BaTiO3 (space group Amm2), +4.5% shear strain between [010] and [100] by HSE06 (remark: doubtful) → hole mass (harmonic mean over directions) 1.408 m_e
Zr2MnIr2RhAl2 (space group P-4m2) by r2SCAN-L → density of states within about 0.2 eV of the Fermi level 0.273 states/eV per atom
Pb4GeS2Se3 (space group R-3m), -1.5% biaxial strain in the (11-20) plane by r2SCAN → volume 26.3 Å³/atom
monoclinic LiRuO<sub>3</sub> (space group P2<sub>1</sub>/m, No. 11) by r2SCAN → energy of formation -1.40 eV/atom
montroydite (mercuric oxide) (space group Pnma, No. 62), under uniaxial strain of -2.4% in the [010] direction by r2SCAN+D4 → calculated smallest direct gap 1.721 eV
monoclinic Na<sub>6</sub>CdSn<sub>2</sub> (space group C2/m, No. 12), pressurized to 4 GPa by PET-OMat-S (machine-learned potential) → volume 24.9 Å³/atom
orthorhombic Cu<sub>2</sub>ZnSnS<sub>2</sub>Se<sub>2</sub> (space group Fmm2, No. 42) by PET-MAD-S 1.6 (machine-learned potential) → energy of formation -0.53 eV/atom
orthorhombic LaSeI (space group Pnma, No. 62) by MN12-SX → calculated smallest direct gap 3.763 eV
trigonal ordered GaAs<sub>0.375</sub>Sb<sub>0.625</sub> (space group P3m1, No. 156) by PBEsol → volume 26.3 Å³/atom
trigonal Tl<sub>2</sub>LiTiCl<sub>6</sub> (space group P-3m1, No. 164), in the K<sub>2</sub>LiTiCl<sub>6</sub> lattice by PBEsol+DMFT → calculated band gap 0.83 eV
alpha-TiAu, +2% biaxial strain parallel to (001) by LDA → volume 16.3 Å³/atom; vs lab value: unstrained TiAu (Pm-3m): volume 17.23 Å³/atom (diffraction)
triclinic Cd<sub>2</sub>SnPbP<sub>3</sub>Bi (space group P1, No. 1) by rMS-RPBEl (remark: doubtful: the gap is so narrow that the bands may be crossed or inverted) → calculated band gap 0.04 eV
monoclinic C<sub>5</sub>FeO<sub>5</sub> (space group C2/c, No. 15), pressurized to 0.5 GPa by r2SCAN+rVV10 → mean electron mass 3.60 m_e
dolomite CaMgC<sub>2</sub>O<sub>6</sub> (space group R-3, No. 148) by r2SCAN+D3(BJ) → mean electron mass 1.71 m_e
A15 Cr<sub>3</sub>Ir, +3% biaxial strain parallel to (001), zero out-of-plane strain by r2SCAN (remark: doubtful) → mean distance to the nearest neighbour 2.372 Å
monoclinic ordered In<sub>0.4</sub>Ga<sub>0.6</sub>P<sub>0.8</sub>Sb<sub>0.2</sub> (space group Cm, No. 8), under uniaxial strain of +1.2% in the [010] direction by PET-OMat-S (machine-learned potential) → energy relative to the unstrained cell 0.939 meV/atom, uniaxial stress, positive in tension 1.025 GPa
tetragonal TiNi<sub>2</sub>Si<sub>3</sub> (space group I4/mmm, No. 139) by LDA → density of states within about 0.4 eV of the Fermi level 0.454 states/eV per atom
rhombohedral MgPd<sub>4</sub>O<sub>8</sub> (space group R-3m, No. 166) by HSE06 → volume 12.4 Å³/atom
Co3Cu (space group Pmmn) by r2SCAN (remark: doubtful: it includes the strain energy of another functional's geometry) → energy of formation 0.08 eV/atom
InAl3SbAs3 (space group P3m1), +2% biaxial strain in the (0001) plane by PBEsol → volume 26.5 Å³/atom
monoclinic Y<sub>4</sub>SnBiS<sub>2</sub> (space group P2/m, No. 10) by PET-OMAD-S (machine-learned potential) → shear modulus (Hill average) 36.70 GPa, Young's modulus (Hill average) 94.67 GPa, Poisson's ratio (Hill average) 0.290, longitudinal speed of sound in a polycrystal 4.442 km/s, transverse speed of sound in a polycrystal 2.417 km/s, elastic Debye temperature 275.7 K
orthorhombic Fe<sub>5</sub>RuPd<sub>4</sub> (space group Cmmm, No. 65) by MACE-MPA-0 (machine-learned potential) → energy of formation 0.02 eV/atom
C4H5NO3 (space group P212121), at 4 GPa by rVV10 → volume 7.7 Å³/atom; vs lab value: C4H5NO3 (P212121) at ambient pressure: volume 9.60 Å³/atom (295 K, diffraction)
monoclinic Sr<sub>2</sub>UCu<sub>2</sub>S<sub>5</sub> (space group C2/m, No. 12), under uniaxial strain of +2% in the [001] direction by PBEsol → net moment 0.20 μB/atom